As measured, Ta2O5 (Pmmm) has a volume of 12.73 Å³/atom (diffraction).
Q: What does LDA give for Ta2O5 [Cmmm]?
A: The mean atomic volume is 13.4 Å³ per atom.

Task: estimate the PET-OMat-S (machine-learned potential) result for Co4Cu3Ag [P-6m2].
Answer: mean atomic volume 12.2 Å³ per atom

Q: What does PBEsol give for ordered Ta0.25Nb0.75N [Imm2]?
A: The mean atomic volume is 10.4 Å³ per atom.

Task: estimate the PBE result for LiCo3Fe3Ge4 [R3m].
Answer: mean atomic volume 12.6 Å³ per atom